Computed values

At the PBE level, a (110) slab of PtCuO2 [Pmna] (9.9 Å thin film) shows a DOS within ~0.2 eV of EF of 0.608 states/eV per atom.

At the PBE level, a (100) slab of LaCu2Ge2 [I4/mmm] (8.4 Å thin film) shows a DOS within ~0.2 eV of EF of 0.504 states/eV per atom.

According to SCC-DFTB (tight binding), a (001) slab of fcc silver (6.2 Å thin film) has a DOS within ~0.2 eV of EF of 0.425 states/eV per atom.

At the LDA level, AlCu [R-3m] shows a DOS within ~0.2 eV of EF of 0.333 states/eV per atom.

At the r2SCAN level, the (110) surface of IrO2 [Pa-3] (6.9 Å film) shows a DOS within ~0.2 eV of EF of 0.616 states/eV per atom.

At the PBEsol level, BeFeNiSi [F-43m] shows a DOS within ~0.2 eV of EF of 0.492 states/eV per atom, a ⟨vF⟩ of 2.970 10⁵ m/s, a Voigt–Reuss–Hill shear modulus of 118.0 GPa, a Young's modulus (Voigt–Reuss–Hill average) of 302.8 GPa, a C11 of 331.4 GPa and a C12 of 183.2 GPa.

At the PBEsol level, a (10-10) slab of TiNbRu4Al2 [R-3m] (3.7 Å thin film) shows a DOS within ~0.2 eV of EF of 0.974 states/eV per atom.

In the lab, Co (cubic close-packed (fcc), nanocrystalline, Fm-3m) shows an ordered moment of 1.8 μB (film, 21.6 nm, for Co, 300 K, SQUID magnetometry). At the PBE level, cobalt [Fm-3m] shows a DOS within ~0.2 eV of EF of 1.113 states/eV per atom, a ⟨vF⟩ of 3.880 10⁵ m/s, a spin polarisation near the Fermi level of -73.46 % and a maximum site-projected spin moment of 1.717 Bohr magnetons.

At the PBEsol level, MnCo2 [P-3m1] shows a DOS within ~0.2 eV of EF of 1.478 states/eV per atom and a ⟨vF⟩ of 2.962 10⁵ m/s.

At the PBE level, a (110) slab of LiPdAgIn [F-43m] (6.8 Å thin film) shows a DOS within ~0.2 eV of EF of 0.538 states/eV per atom.

According to PBEsol, NiAs-type nickel(II) sulfide has a DOS within ~0.2 eV of EF of 0.612 states/eV per atom and a ⟨vF⟩ of 3.641 10⁵ m/s.

At the r2SCAN+rVV10 level, a slab cut parallel to the (10-10) plane of chromium monotelluride (thickness of about 10 Å, with substitution of the outermost Te by S) shows a DOS within ~0.2 eV of EF of 0.333 states/eV per atom, a spin polarisation near the Fermi level of 94.71 % and a maximum site-projected spin moment of 3.941 Bohr magnetons.